First-principles data

HSE06 predicts that the (010) surface of AlNbO4 in P21212 (7.4 Å film) has a mean distance to the nearest neighbour of 1.856 Å, a distance between the film's outermost nuclei of 6.547 Å and a shortest distance between two atoms of 1.815 Å.
r²SCAN gives Zn2CdHgTe2Se2 in C2 a hole mass (harmonic mean over directions) of 0.181 m_e and an energy of mixing from Zn2CdHgSe4 and Zn2CdHgTe4 in the I-42m structure of 9.029 meV/atom.
WC gives Ag substituting for Cu (next to 8 Cu) in Pd3Cu4 in R-3 (1 in 16) (remark: doubtful: it includes the strain energy of another functional's geometry) a substitution energy of 0.06 eV.
r2SCAN+D3(BJ) predicts that a 2D sheet of ordered Sn0.8Ge0.2SSe in Cm (2-layer) (remark: doubtful) has an electron affinity of 5.82 eV.
r2SCAN+D4 gives Ag3Cu in P-6m2 a density of states within about 0.2 eV of the Fermi level of 0.276 states/eV per atom and a mean Fermi velocity of 13.00 10⁵ m/s.
MACE-MPA-0 (machine-learned potential) predicts that V2Pt3Zn (110) in P4/mmm (slab thickness = 5.8 Å) has a surface energy of 2.06 J/m².
HSE06 predicts that ScNbO4 in C2/m has a formation energy of -3.23 eV per atom.
PBEsol gives La2YO3 (11-20) in P-3m1 (slab thickness = 10.5 Å) a density of states within about 0.2 eV of the Fermi level of 0.474 states/eV per atom.
PET-OMat-S (machine-learned potential) gives a neutral nitrogen vacancy (VN) (next to 4 Al and 2 Sc) in Sc3InAl2N6 in P2/m (24-site supercell, all Δμ = 0 relative to the elemental phases) a formation energy of 3.30 eV.
r²SCAN predicts that substitutional nickel on the cobalt site (NiCo) in InCoSb in F-43m (1 out of 8) has a density of states within about 0.4 eV of the Fermi level of 0.598 states/eV per atom.
r²SCAN gives LuCr4Al8 in I4/mmm (remark: doubtful) a largest spin moment on one atom of 1.042 μB.
PBEsol predicts that ordered Sc0.2In0.8N in I4/m (remark: without LO-TO splitting) has a highest zone-center phonon frequency of 503 cm⁻¹.
HSE12s predicts that the (101) surface of ZrNb4Mn5 in P4/mmm (11.9 Å film) (remark: doubtful) has a work function of 3.54 eV.
PBEsol gives a neutral In-on-Ti antisite (next to 2 In and 10 Ti) in Ti5In in P-62m (36-atom cell) a density of states within about 0.4 eV of the Fermi level of 1.147 states/eV per atom.
r²SCAN predicts that CoCuF6 in R-3 (remark: doubtful) has a largest spin moment on one atom of 3.014 μB.
PBEsol predicts that Cu substituting for Co in Co2ZnGe in P4/mmm (1 in 16) (remark: doubtful: the cells may be in different spin or electronic states, so their differences needn't come from the stated change) has a density of states within about 0.4 eV of the Fermi level of 0.614 states/eV per atom.
MACE-MPA-0 (machine-learned potential) gives NiAg2Cu3Ir in Cm a formation energy of 0.24 eV per atom.
WC gives the (001) surface of PuSb in Fm-3m (12.3 Å film) (remark: doubtful: it includes the strain energy of another functional's geometry) a surface energy of 0.73 J/m².
HSE06 predicts that CdSn4Te5 (110) in I4 (slab thickness = 7.0 Å) (remark: doubtful: it includes the strain energy of another functional's geometry) has a surface energy of 0.19 J/m².
r²SCAN predicts that a (111)-oriented film of VRu3 (film thickness ~9 Å) has a calculated band gap of 0.00 eV.
HSE06 predicts that Cd substituting for Au in LaYAuSi3 in Fmmm (1 in 4) has a substitution energy of 1.79 eV.
PBEsol+D3(BJ) predicts that ordered CuAlSe0.5Te1.5 in Cm (remark: doubtful: it includes the strain energy of another functional's geometry) has a formation energy of -0.23 eV per atom.
r²SCAN gives substitutional tellurium on the iron site (TeFe) in R-phase BiFeO3 (1 out of 8) a net spin moment of the cell of 4 μB and a largest spin moment on one atom of 3.858 μB.
HSE06 predicts that Sc2HfB6 (10-10) in P6/mmm (slab thickness = 14.1 Å) has a density of states within about 0.2 eV of the Fermi level of 0.217 states/eV per atom.
r²SCAN predicts that Hf4NiGe4 (110) in C2/m (slab thickness = 6.9 Å) has a mean distance to the nearest neighbour of 2.548 Å, a distance between the film's outermost nuclei of 6.863 Å and a shortest distance between two atoms of 2.378 Å.
HISS predicts that the (10-10) surface of Cd2ZnSe3 in P31m (6.3 Å film) has a calculated band gap of 3.23 eV. In the lab, bulk Cd2ZnSe3 (alloy, P63mc) shows a band gap of 1.99 eV (295 K, photoluminescence).
PBEsol gives a neutral niobium-on-zirconium antisite defect (NbZr) (site 1 of 3) in Zr3NbAl2C2 in P3m1 (32-site supercell, all Δμ = 0 relative to the elemental phases) a formation energy of 0.31 eV.
r²SCAN predicts that neutral interstitial hydrogen (H_i) in BaOsCoO6 in P312 (27-site supercell, all Δμ = 0 relative to the elemental phases) has a formation energy of -0.53 eV.
HSE06 gives the (001) surface of TiPd8 in I4/mmm (7.7 Å film) a density of states within about 0.2 eV of the Fermi level of 0.393 states/eV per atom.
HSE06 gives Sc2Se3 (100) in P21/m (slab thickness = 13.0 Å) a calculated smallest direct gap of 2.007 eV. Experiment gives bulk Sc2Se3 (Fddd) a band gap of 2.13 eV.
r2SCAN+D3(BJ)-ATM predicts that La4PS3 in I4/mmm has a volume of 25.8 Å³ per atom.
r²SCAN predicts that Hg substituting for Zn (next to 4 Hf, 4 Y and 3 Zn) in Y2Hf3Zn2 in R3m (1 in 8) has a density of states within about 0.4 eV of the Fermi level of 0.662 states/eV per atom.